Simulation summary

Compound, Symmetry, Case, experiment, Theory, Remark, Result
C6Cl4S4, No. 14, "under uniaxial strain of +2.4% in the [001] direction, other dimensions fixed", -, vdW-DF-cx, -, average electron effective mass 1.68 m0
SrO2 (strontium peroxide), No. 139, P = 6 GPa, SrO2 (I4/mmm) at ambient pressure: volume = 13.76 Å³/atom (diffraction), r2SCAN, -, volume 13.2 A^3/atom
YbCo2Ga2, I4/mmm, -1% biaxial strain in the (001) plane, -, r2SCAN, doubtful, a-axis length 3.978 Å; c-axis length 9.946 Å; out-of-plane strain ε_⊥ for the (001) orientation 1.224 %
AlGeSb, No. 164, -, -, vdW-DF2, -, volume 30.9 A^3/atom